[vdW-DF3-opt1] triclinic C₂₄H₁₈N₆ (P-1, #2), at a pressure of 1.5 GPa: volume per atom = 8.6 Å³/atom [measured: C24H18N6 (P-1) at ambient pressure: volume 10.20 Å³/atom (298 K, diffraction)]
[DFT-HSE06] rhombohedral SiGe₄ (R-3m, #166), at a pressure of 3 GPa: volume per atom = 21.5 Å³/atom
[PET-MAD-S 1.6 (machine-learned potential)] rhombohedral HfWTi₃C₅ (R3m, #160), at a pressure of 4 GPa: volume per atom = 10.5 Å³/atom
[PET-OMat-S (machine-learned potential)] tetragonal La₂Cr₂CSi₂ (I4/mmm, #139), at a pressure of 2 GPa: volume per atom = 18.1 Å³/atom
[SevenNet-0 (machine-learned potential)] CdZnO2 (P3m1): volume per atom = 14.6 Å³/atom
[PET-MAD-S 1.6 (machine-learned potential)] tetragonal HfZrAg (P4/mmm, #123): volume per atom = 20.9 Å³/atom
[DFT-r2SCAN] rhombohedral Sr₃Ga₂O₆ (R-3c, #167): volume per atom = 15.6 Å³/atom
[DFT-r2SCAN] orthorhombic MoCr₂C (Cmcm, #63), +0.75% strain applied along the [100] axis: volume per atom = 10.5 Å³/atom